Computed values

Sn2PbBaO6 (Imm2) was studied in DFT (PBEsol), where its density equals 8.117 g/cm³, its mean distance to the nearest neighbour equals 2.175 Å, its lattice constant a equals 5.811 Å, its lattice constant b equals 8.156 Å, its lattice constant c equals 5.852 Å and its mean distance from the Pb site to its 5 nearest neighbours equals 2.611 Å.
HfSi2O6 (C2/c) was studied in MACE-MPA-0 (machine-learned potential), where its volume equals 13 Å³/atom.
VTaSe2 (R-3m) was studied in DFT (PBE) (remark: doubtful: it includes the strain energy of another functional's geometry), where its formation energy equals 0.0 eV/atom.
SnAgNi2 (Fm-3m) was studied in RPBE, where its density of states within about 0.2 eV of the Fermi level equals 0.621 states/eV per atom and its mean Fermi velocity equals 5.709 10⁵ m/s.
zinc-blende CuBr was studied in PET-OMat-S (machine-learned potential), where its volume equals 23 Å³/atom. Experiment gives it a volume of 23.03 Å³/atom (diffraction).
Within rev-vdW-DF2, ordered Mo0.5W0.5Se2 (P-6m2) is found to have a calculated band gap of 0.8 eV. In experiments on Mo0.5W0.5Se2 (monolayer, P63/mmc), the optical gap is 1.57 eV (monolayer, 300 K, photoluminescence).
A nanosheet of In2STe2 was studied in DFT (PBE), where its mean distance to the nearest neighbour equals 2.822 Å, its height between the outermost atoms equals 6.873 Å, its lattice constant a equals 4.106 Å and its mean distance from the In site to its first shell of neighbours equals 2.869 Å.
Within GFN1-xTB (tight binding), TiSi6C7 (R3m) (+1.5% uniaxial strain along [0001]) is found to have a mean electron effective mass of 1.77 m_e.
LuCsSeTe (Pmm2) was studied in DFT (PBE), where its lattice constant a equals 4.519 Å, its lattice constant b equals 4.808 Å, its lattice constant c equals 8.691 Å, its density equals 4.524 g/cm³ and its mean distance to the nearest neighbour equals 2.965 Å.
Within DFT (PBE), CoAs (Pnma) (+3% biaxial strain in the (001) plane) is found to have a lattice constant a of 5.423 Å, a lattice constant b of 3.599 Å, a lattice constant c of 5.677 Å, a density of 8.024 g/cm³, a mean distance to the nearest neighbour of 2.320 Å and a shortest distance from As to its first shell of neighbours of 2.320 Å. In the lab, CoAs (Pnma) shows a = 5.286, b = 3.488, c = 5.867 Å (diffraction, on the paper's own axes). In the lab, unstrained CoAs (Pnma) shows a density of 8.22 g/cm³ (300 K).
TiHfSr2O6 (I4/m) was studied in DFT (PBEsol), where its density equals 6.551 g/cm³, its mean distance to the nearest neighbour equals 2.098 Å, its lattice constant a equals 5.601 Å, its lattice constant c equals 8.042 Å and its mean distance from the Hf site to its 6 nearest neighbours equals 2.058 Å.
YLaAl2Si2 (Imm2) was studied in r2SCAN meta-GGA, where its calculated band gap equals 0.0 eV.
Ta2NiPb3O9 (Cm) was studied in PBE+U, where its net magnetic moment equals 0.1 μB/atom.
Within SCAN, hcp Rh (P63/mmc) (remark: without LO-TO splitting) is found to have a highest zone-center phonon frequency of 241 cm-1.
ordered Hf0.5Zr0.5O2 (P-4m2) was studied in B3LYP, where its calculated smallest direct gap equals 6.277 eV.
Within SCAN, α-GeTe (remark: without LO-TO splitting) is found to have a highest zone-center phonon frequency of 127 cm-1. When it is measured, the highest zone-centre phonon is 122 cm⁻¹ (rhombohedral, A1 mode, Raman).
Within PET-MAD-S 1.6 (machine-learned potential), PtWS2Te2 (Cm) is found to have a bulk modulus of 51 GPa.
Al3As2P (P3m1) was studied in r2SCAN meta-GGA, where its lowest optical phonon at the zone centre (negative if imaginary) equals 73.35 cm⁻¹.
Within DFT (PBE), Cr2ZrTiN4 (Pmm2) (+0.5% uniaxial strain along [010]) is found to have a net magnetic moment of 0.5 μB/atom.
Mg4CdSSe4 (Imm2) was studied in PET-OMat-S (machine-learned potential), where its formation energy equals -1.1 eV/atom.
GaBN2 (P3m1) was studied in DFT-LDA, where its lowest optical phonon at the zone centre (negative if imaginary) equals 258.3 cm⁻¹.
ordered Hf0.75Zr0.25O2 (P-42m) (-2% uniaxial strain along [001]) was studied in PET-OMat-S+D3(BJ) (machine-learned potential), where its volume equals 11 Å³/atom.
W3HfS8 (P-6m2) was studied in GFN1-xTB (tight binding), where its volume equals 18 Å³/atom.
Within DFT (PBEsol), MgNaBO3 (C2/c) is found to have a bulk modulus of 100 GPa.